First-principles data

Compound & Symmetry & Case & Functional & Result & measured \\
\hline
Sc₂In₂GaN₅ & R3m, #160 & - & LDA & unit-cell parameter a 3.177 Å; c lattice constant 38.16 Å; ρ 6.859 g/cc; average nearest-neighbor distance 2.212 Å; min. In–1NN distance 2.282 Å; d_max from In to its first coordination shell 2.301 Å & - \\
Cd3Zn2S3Se2 & R3m & - & PBEsol & unit-cell parameter a 4.065 Å; c lattice constant 49.92 Å; ρ 5.035 g/cc; average nearest-neighbor distance 2.425 Å; min. Se–1NN distance 2.472 Å; d_max from Se to its first coordination shell 2.629 Å & - \\
HfGeTi₂O₈ & P2, #3 & - & r2SCAN & unit-cell parameter a 5.368 Å; b-axis length 5.374 Å; c lattice constant 5.595 Å; ρ 5.563 g/cc; average nearest-neighbor distance 1.921 Å; lattice angle β of the conventional cell 118.6 deg & - \\
alpha-sodium disulfide & P6̄2m, #189 & -3% axial strain in the [11̄00] direction & PBE & unit-cell parameter a 7.522 Å; c lattice constant 5.405 Å; ρ 2.030 g/cc; average nearest-neighbor distance 2.513 Å; min. Na–1NN distance 2.828 Å; d_max from Na to its first coordination shell 2.966 Å & unstrained NaS (α, Na2O2 type, P-62m): density = 2.01 g/cm³; unstrained NaS (P-62m): a = 7.629, c = 5.394 Å (X-ray rotation and powder photographs) \\